{"compound": "orthorhombic Re3B", "space_group": "Cmcm", "method": "WC", "DOS near E_F (about ±0.2 eV) [states/eV per atom]": 0.559}
{"compound": "monoclinic AlSbP2Cl2", "space_group": "P2/m", "method": "DFT-PBEsol", "DOS near E_F (about ±0.2 eV) [states/eV per atom]": 0.240}
{"compound": "orthorhombic WMnO4", "space_group": "Cmmm", "method": "DFT-PBE", "DOS near E_F (about ±0.2 eV) [states/eV per atom]": 0.281, "spin polarisation of the electronic states near the Fermi level [%]": 51.24, "highest spin moment of any atom [μ_B]": 3.528, "polycrystalline shear modulus in the Voigt-Reuss-Hill approximation [GPa]": 73.45, "VRH-averaged elastic modulus E [GPa]": 184.8, "experiment": "WMnO4 (P2/c): ordered moment 4.6 μB (for Mn, at a low temperature, by neutron powder diffraction, on a polycrystal)"}
{"compound": "CdSnS2", "space_group": "P4mm", "method": "DFT (LDA)", "remark": "doubtful", "DOS near E_F (about ±0.2 eV) [states/eV per atom]": 0.152, "mean magnitude of the group velocity on the Fermi surface [10⁵ m/s]": 3.852}